Simulation summary

Q: What does PET-OMAD-S (machine-learned potential) give for MoGeSi (Fdd2, No. 43)?
A: The lowest optical phonon at the zone centre (negative if imaginary) is 142.6 cm⁻¹.

Task: estimate the vdW-DF2 result for ZrSn2 (I4/mcm).
Answer: density of states within about 0.2 eV of the Fermi level 0.530 states/eV per atom

Task: estimate the DSH result for Al2AsSb (Pmn2_1, No. 31) (under 1.5 GPa pressure).
Answer: calculated band gap 1.41 eV

Q: What does r²SCAN give for MgSnO3 (magnesium metastannate) (P2_1/m, No. 11) ((001) biaxial strain, ε∥ = +3%, ε⊥ = 0)?
A: The calculated smallest direct gap is 2.301 eV.

Task: estimate the LDA result for RbCaH2F (P4/mmm) (+1.6% uniaxial strain along [100], other dimensions held).
Answer: energy relative to the unstrained cell 0.991 meV/atom and uniaxial stress, positive in tension 1.189 GPa

Q: What does PBEsol give for La2STeH2 (P-3m1)?
A: The mean electronic relative permittivity is 9.045, the long-wavelength refractive index (mean over directions) is 3.007 and the birefringence (extraordinary less ordinary index) is -0.022.

Q: What does PET-MAD-S 1.6 (machine-learned potential) give for CdZn3S3Te (P3m1, No. 156) (under uniaxial strain of -0.75% in the [1-100] direction)?
A: The energy relative to the unstrained cell is 0.261 meV/atom and the uniaxial stress, positive in tension is -0.496 GPa.

Q: What does PBEsol give for MgIr4Zn2Ga (P4/mmm, No. 123)?
A: The lowest optical phonon at the zone centre (negative if imaginary) is 59.34 cm⁻¹, the resistivity from phonons at 300 K (in the basal plane) is 6.704 μΩ cm, the resistivity from phonons at 300 K (along c) is 7.294 μΩ cm, the electron-phonon coupling constant λ is 0.274 and the electrons' mean free path at 300 K is 14.77 nm.

Task: estimate the rVV10 result for Ca2AsPS6 (R3, No. 146).
Answer: mean electron mass 0.95 m_e

Task: estimate the PBEsol result for Ga2AlPAs2 (I-4m2, No. 119) (under 1 GPa pressure) (remark: without LO-TO splitting).
Answer: top optical phonon 392 cm-1

Q: What does HSE06+BSE give for KYSeTe (R3m, No. 160)?
A: The binding energy of the lowest direct exciton is 0.507 eV and the energy of the lowest bright exciton is 2.567 eV.

Task: estimate the PBEsol result for Sc2IrGa (Fm-3m, No. 225).
Answer: elastic constant C44 65.79 GPa, Poisson's ratio (Hill average) 0.328, longitudinal speed of sound in a polycrystal 4.832 km/s, transverse speed of sound in a polycrystal 2.444 km/s and elastic Debye temperature 316.1 K

Task: estimate the MEAM (force field) result for FeSi-type PdAl ((001) biaxial strain, ε∥ = +2%, ε⊥ = 0).
Answer: energy relative to the unstrained cell 10.71 meV/atom and mean in-plane stress, positive in tension 6.002 GPa

Task: estimate the r²SCAN result for Ba2AlIn3O8 (P3, No. 143).
Answer: volume 18.1 Å³/atom

Task: estimate the DD-r2SCANH result for NiSc2SiO6 (R-3, No. 148).
Answer: largest spin moment on one atom 1.743 μB

Q: What does SevenNet-0 (machine-learned potential) give for InSnO2 (R-3m) (remark: without LO-TO splitting)?
A: The top optical phonon is 507 cm-1.

Task: estimate the r²SCAN result for HfSiO4 (hafnium silicate) (P6_3mc, No. 186) (in the TiSiO4 lattice).
Answer: calculated band gap 5.47 eV
As measured, unstrained HfSiO4 (amorphous) has a band gap of 6.0 eV.

Q: What does PBE0 give for Al2O3 (aluminum oxide) (C2/m, No. 12)?
A: The calculated band gap is 7.28 eV.
As measured, Al2O3 (phase not stated) has a band gap of 8.8 eV.

Q: What does r²SCAN give for Mg2HgZnTe4 (Pmm2, No. 25) (biaxial ε∥ = +0.8%, (100) plane)?
A: The volume is 33.1 Å³/atom.

Q: What does PET-OMAD-S+D3(BJ) (machine-learned potential) give for In5P4Sb (Cm) (+1% uniaxial strain along [100])?
A: The volume is 26.3 Å³/atom.

Task: estimate the PBEsol result for rock salt tin monosulfide.
Answer: volume 23.6 Å³/atom
Experimentally, it has a volume of 24.39 Å³/atom (diffraction).

Task: estimate the r²SCAN result for trirutile-type MgBi2O6 (biaxial ε∥ = +1%, (001) plane).
Answer: lowest optical phonon at the zone centre (negative if imaginary) 67.89 cm⁻¹

Q: What does HISS give for MoZnAl2 (I-4m2, No. 119)?
A: The elastic constant C44 is 123.2 GPa, the Poisson's ratio (Hill average) is 0.195, the longitudinal speed of sound in a polycrystal is 7.145 km/s, the transverse speed of sound in a polycrystal is 4.399 km/s and the elastic Debye temperature is 594.4 K.

Task: estimate the BEEF-vdW result for TiTa2Mo (Fm-3m, No. 225) (remark: without LO-TO splitting).
Answer: top optical phonon 228 cm-1

Q: What does PBEsol give for Al4CO4 (aluminum tetraoxycarbide) (Cmc2_1, No. 36) (under uniaxial strain of +2.25% in the [001] direction) (remark: without LO-TO splitting)?
A: The top optical phonon is 886 cm-1.

Task: estimate the PBEsol result for TlCdInI5Br (P1, No. 1).
Answer: bulk modulus 16 GPa

Task: estimate the PET-OMat-S (machine-learned potential) result for Al3P2Sb (I-4m2, No. 119) (biaxial ε∥ = -1%, (001) plane).
Answer: energy relative to the unstrained cell 1.503 meV/atom and mean in-plane stress, positive in tension -1.020 GPa

Q: What does HSE06 give for CaRh3Ga2 (P6/mmm, No. 191) (in the LaRh3Ga2 lattice)?
A: The calculated band gap is 0.00 eV.

Q: What does LDA give for Ni5Ge (C2/m, No. 12) (remark: doubtful: it includes the strain energy of another functional's geometry)?
A: The energy of formation is -0.16 eV/atom.

Q: What does r²SCAN give for CuNb2S5O (P1, No. 1) (under uniaxial strain of +4.5% in the [010] direction) (remark: without LO-TO splitting)?
A: The top optical phonon is 669 cm-1.

Task: estimate the DD-RSH-CAM result for Ag2HgSiS3Te (Cm, No. 8).
Answer: calculated smallest direct gap 1.607 eV

Task: estimate the PET-OMat-S (machine-learned potential) result for ilmenite-type MgGeO3 (R-3) (+1% uniaxial strain along [0001]).
Answer: energy relative to the unstrained cell 0.781 meV/atom and uniaxial stress, positive in tension 2.476 GPa